Calculated properties

Within DFT-r2SCAN, a nanosheet of V$_2$ClF$_2$Br$_3$ is found to have a max. atomic spin moment m$_s$ of 1.563 μ_B.

Within DFT-PBEsol, an aluminum atom occupying a germanium lattice site (4-fold site) in ordered Sn$_{1.5}$Ge$_{1.5}$N$_4$ [R$\bar{3}$m] (1 out of 6) is found to have a max. atomic spin moment m$_s$ of 0.080 μ_B.

a Zr$_3$Te$_2$S(10$\bar{1}$0) slab [R32] (9.2 Å slab) was studied in HSE03, where its vacuum work function equals 3.58 eV.

Within PBE0@PBE, a GeSi$_5$(11$\bar{2}$0) slab [P3m1] (H-passivated thin film, t = 3.9 Å) is found to have a calculated bandgap of 3.51 eV.

The (11-20) surface of Al4P3As [R3m] (5.9 Å film) was studied in PBE+D3(BJ) (remark: doubtful: it includes the strain energy of another functional's geometry), where its surface energy equals 1.13 J/m^2.

A phosphorus atom occupying a selenium lattice site in TaWS$_2$Se$_2$ [P$\bar{6}$m2] (1 out of 8) was studied in PBE+D3(BJ) (remark: doubtful), where its density of electronic states g(E) within roughly 0.4 eV on either side of the Fermi level equals 0.477 states/eV per atom.

A zinc atom occupying a silicon lattice site (next to 2 Co, 3 Ni, 1 Pt and 2 Si) in CoPtNi$_2$Si$_4$ [P2$_1$/m] (6.25% Zn doping) was studied in DFT-PBE, where its density of electronic states g(E) within roughly 0.4 eV on either side of the Fermi level equals 0.300 states/eV per atom.

A sheet of BiSb3Se4Te2 was studied in HSE06@PBE, where its conduction band minimum below the vacuum level equals 4.42 eV.

Within MACE-MPA-0 (machine-learned potential), Na$_8$TeSeO$_{10}$ [P1] is found to have a θ$_D$ from elastic constants of 437.7 K.

ordered Mg$_5$Al$_{1.5}$In$_{0.5}$ [Cm] was studied in PET-MAD-S 1.6 (machine-learned potential) (remark: doubtful), where its mixing energy relative to Mg$_5$In$_2$ and Mg$_5$Al$_2$ in the C2/m structure equals 0.802 meV per atom.

Within vdW-DF-cx, C15 SrIr$_2$ (remark: doubtful: the average over energy may be far from the value at the Fermi level itself, and can even change the other way) is found to have a density of electronic states g(E) within roughly 0.4 eV on either side of the Fermi level of 0.950 states/eV per atom.

a Si$_2$CN$_4$(100) slab [Aea2] (8.3 Å slab) was studied in DFT-PBEsol, where its conduction band minimum below the vacuum level equals 2.97 eV.

a Co$_2$NiSi$_6$(11$\bar{2}$0) slab [P$\bar{3}$m1] (5.6 Å slab) was studied in DFT (LDA), where its vacuum work function equals 5.03 eV.

Within DFT-PBEsol, NiWO$_4$ [P2/c] is found to have an average volume per atom of 10.4 Å^3/atom. In the lab, NiWO4 (P2/c) shows a volume of 10.65 Å³/atom (diffraction).

A nanosheet of In$_6$Te$_3$Se$_2$S was studied in WC (remark: doubtful), where its valence band maximum below the vacuum level equals 5.39 eV.

Within DFT-PBEsol, a Pb$_3$S$_2$Se(11$\bar{2}$0) slab [P$\bar{3}$m1] (4.2 Å slab) is found to have an average nearest-neighbour interatomic distance of 2.711 Å, a film thickness measured between the outermost atomic centers of 2.095 Å and a minimum atomic pair distance r$_{min}$ of 2.689 Å.

Within PET-MAD-S 1.6 (machine-learned potential), neutral antisite aluminum on the gallium sublattice in GaAl$_2$NAs$_2$ [Imm2] (30-atom cell, chemical potentials of the pure elements) is found to have an E$_{form}$ of -0.93 eV.

a Ni$_2$GaAs(100) slab [Pmn2$_1$] (10.4 Å slab) was studied in DFT (LDA) (remark: doubtful: it includes the strain energy of another functional's geometry), where its surface energy equals 1.56 J/m^2.

A sheet of Sn2Ge2SSe3 [Pm] (1 layer) was studied in rev-vdW-DF2, where its formation enthalpy equals -0.32 eV/atom.

A tungsten atom occupying a tantalum lattice site (site 2 of 3) in VTa$_3$Si$_4$ [Pmm2] (8.33% W doping) was studied in DFT-PBE, where its density of electronic states g(E) within roughly 0.4 eV on either side of the Fermi level equals 0.447 states/eV per atom.

Within DFT-PBEsol, a Si-II(001) slab (4.0 Å slab) (remark: doubtful: it includes the strain energy of another functional's geometry) is found to have a surface energy of 1.06 J/m^2. Experiment gives Si (Fd-3m) a surface energy of 1.24 J/m² (single crystal, solid-vapour).

Neutral antisite tellurium on the selenium sublattice in ordered CdSe$_{0.5}$Te$_{0.5}$ [P3m1] (36-atom cell, chemical potentials of the pure elements) was studied in DFT-PBE, where its E$_{form}$ equals 0.30 eV.

Within DFT-r2SCAN, a scheelite-type AgReO$_4$(001) slab (5.8 Å slab) is found to have a surface energy of 0.27 J/m^2.

a Si$_2$C(001) slab [Fd$\bar{3}$m] (4.0 Å slab) was studied in DFT-r2SCAN, where its vacuum work function equals 4.21 eV.